r2SCAN+D3(BJ)-ATM gives a monoclinic ScBi$_{2}$S$_{4}$Cl(010) slab [C2/m, No. 12] (film 7.8 angstroms in thickness) (remark: doubtful: it includes the strain energy of another functional's geometry) a specific surface energy of 0.57 J/m^2.
r²SCAN gives a scandium-for-niobium substitution (ScNb) (7-fold site) in tetragonal Nb$_{5}$Te$_{4}$ [I4/m, No. 87] (on 1 of 15 sublattice sites) an energy of substitution of -2.07 eV.
PET-OMat-S (machine-learned potential) predicts that Pb5SnTe6 [C2/m] has a bulk modulus B$_{0}$ of 37 GPa.
PBEsol predicts that tetragonal VCr$_{4}$Al [P4/mmm, No. 123] has a total magnetic moment per atom of 0.24 Bohr magnetons per atom.
HSE06+D3(BJ) gives Sc substituting for Ta (next to 3 S and 3 Se) in Ta2Mo2S5Se3 [P3m1] (1 in 6) a density of states N(E) averaged over approximately E$_{F}$ ± 0.4 eV of 0.260 states/eV per atom.
LDA predicts that a tetragonal CaSc$_{4}$Zn$_{5}$(110) slab [P4/mmm, No. 123] (film 9.5 angstroms in thickness) has a density of states N(E) averaged over approximately E$_{F}$ ± 0.2 eV of 1.010 states/eV per atom.
SevenNet-0+D3(BJ) (machine-learned potential) predicts that trigonal Ba$_{2}$AlGa$_{3}$O$_{8}$ [P3, No. 143] has a heat of formation of -2.50 eV per atom.
HSE06 gives an orthorhombic CaAuIn$_{2}$(001) slab [Cmcm, No. 63] (film 11.3 angstroms in thickness) a theoretical band gap of 0.00 eV. In experiments on bulk CaAuIn2 (Cmcm), the band gap is 0 eV (metallic, no gap).
PBEsol+D3(BJ) gives a neutral Cd vacancy (site 2 of 4) in Cd2ZnSSe2 [Pm] (48-atom cell) (remark: doubtful) a total spin moment per cell of 0.295 μB and a largest atomic spin magnetic moment of 0.039 μB.
PBEsol gives monoclinic Mg$_{4}$ZnCdO$_{6}$ [C2, No. 5] a harmonic average of the effective mass of holes over crystal directions of 0.925 m_e, a Hill-averaged shear modulus G$_{H}$ of 90.15 GPa, a modulus of elasticity (Hill average) of 227.6 GPa, a highest Γ-point phonon frequency of the simulation cell of 558.7 cm-1, a mixing enthalpy with respect to C2/c Mg$_{2}$ZnO$_{3}$ and C2/c Mg$_{2}$CdO$_{3}$ of 9.493 meV atom⁻¹ and a VRH Poisson's ratio of 0.262.
PBEsol gives a neutral Fe vacancy in Ta2VFe3 [P63/mmc] (36-atom cell, from the pure elements) (remark: doubtful) an E$_{f}$ of 2.42 eV.
GAM predicts that the neutral phosphorus self-interstitial ($\mathrm{P_{i}}$) in triclinic MgCu$_{2}$P$_{2}$O$_{8}$ [P1, No. 1] (supercell size: 26 atoms) (remark: doubtful: the moment doesn't fit the electron count, so bands are partly filled on this k-mesh) has a total spin moment per cell of 1.37 μB and a largest atomic spin magnetic moment of 0.279 μB.